Computed values

Ba2In2O5 [P21/c] was studied in DSH, where its theoretical band gap equals 5.25 eV. In the lab, Ba2In2O5 (Ima2) shows an optical gap of 2.94 eV (at an unstated temperature, by diffuse reflectance spectroscopy, on a polycrystal).

Ga₂Zn₂CaN₄ [Cm] was studied in evGW@r2SCAN, where its theoretical band gap equals 2.48 eV.

Within DFT-HSE06, BiNa₃S₄ [I4̄3m] is found to have a theoretical band gap of 2.01 eV.

Within HISS, Al₄NiRhRu₂ [Pmm2] (-1% uniaxial strain along [100]) is found to have a theoretical band gap of 0.00 eV.

Within DFT-HSE06, LiNaK₂SSe [Pmm2] is found to have a theoretical band gap of 3.49 eV.

HgZn₄MgSe₄Te₂ [Cm] was studied in DFT-PBEsol, where its theoretical band gap equals 0.75 eV.

Within DFT-PBEsol, Al₃RuCo₂ [P4/mmm] is found to have a theoretical band gap of 0.00 eV.

Within DFT-PBEsol, Ta₂Li₂SeS₃ [P3m1] (+1.5% uniaxial strain along [1-100]) is found to have a theoretical band gap of 0.65 eV.

Within DFT-HSE06, Nb₂AlTiO₈ [C222] (remark: doubtful: the run may have ended in a false, metastable or unconverged electronic or spin state) is found to have a theoretical band gap of 0.00 eV.

Within DFT-r2SCAN, Zr₂ScN₃ [P3̄m1] (on the lattice of YZr2N3) is found to have a theoretical band gap of 0.00 eV.

Within GW (G₀W₀@HSE06), Y2SSeH2 [P-3m1] is found to have a theoretical band gap of 3.36 eV.

Within DFT (LDA), TlKS [P2₁/m] is found to have a theoretical band gap of 1.31 eV.

Within DSH, Ba₃Sb₂O₈ [R3̄m] (-1.2% biaxial strain in the (0001) plane) is found to have a theoretical band gap of 6.48 eV.

Within DFT (LDA), CaBa₃S₄ [Cmmm] is found to have a theoretical band gap of 1.78 eV.

Within r2SCAN+rVV10, BiGeSbSe₄ [R3m] is found to have a theoretical band gap of 0.31 eV.

Within DFT-HSE06, paraelectric barium aluminum oxide (+3% uniaxial strain along [0001]) is found to have a theoretical band gap of 5.61 eV. As measured, unstrained BaAl2O4 (P63) has a band gap of 5.8 eV (approximate).

Within DFT-r2SCAN, MgRbAs [P4/nmm] is found to have a theoretical band gap of 1.62 eV.

Within DFT-HSE06, PtLaGe₃ [I4mm] (-1.5% uniaxial strain along [001]) is found to have a theoretical band gap of 0.00 eV.

Within HSE03, L12 Fe3Ga [Pm-3m] (+2% biaxial strain in the (001) plane) is found to have a theoretical band gap of 0.00 eV.

Within DD-r2SCANH, AuRb₃Br₂ [I4/mmm] (on the lattice of Rb3AuI2) is found to have a theoretical band gap of 5.01 eV.

LiICl₂ [P6₃/mmc] was studied in DFT-HSE06, where its theoretical band gap equals 2.04 eV.

Within DFT-HSE06, NiPt₃Zr₄Ge₄ [R3m] (on the lattice of Ti4Pt3NiGe4) is found to have a theoretical band gap of 1.32 eV.

Within LC-ωPBE, Al6BP7 [R3m] (remark: doubtful: the result may have an error that comes from the set-up or the analysis) is found to have a theoretical band gap of 10.82 eV.

Within sX-LDA, AuSr₂As [R3̄m] is found to have a theoretical band gap of 0.46 eV.

InRu₂Hf [Immm] was studied in DFT-HSE06, where its theoretical band gap equals 0.00 eV.

InAu₂Cu [P4/mmm] was studied in DFT-PBEsol, where its theoretical band gap equals 0.00 eV.

Within DD-r2SCANH, InAgMg₂Se₄ [I4̄2m] (+1.5% biaxial strain in the (100) plane) is found to have a theoretical band gap of 2.59 eV.

GaCo₂Ti [Fm3̄m] was studied in DFT-HSE06 (remark: doubtful), where its theoretical band gap equals 0.00 eV.

Within r2SCANh+SOC, YAg₂NaCl₆ [R3̄] is found to have a theoretical band gap of 4.58 eV.

AlGa₂N₂As [P3m1] (at 6 GPa) was studied in DFT (LDA), where its theoretical band gap equals 0.00 eV.

Na2SrGeBr6 [R3] was studied in TPSSh, where its theoretical band gap equals 4.42 eV.

Within DFT-HSE06, Cd₂Zn₂Se₃Te [Pm] is found to have a theoretical band gap of 1.08 eV.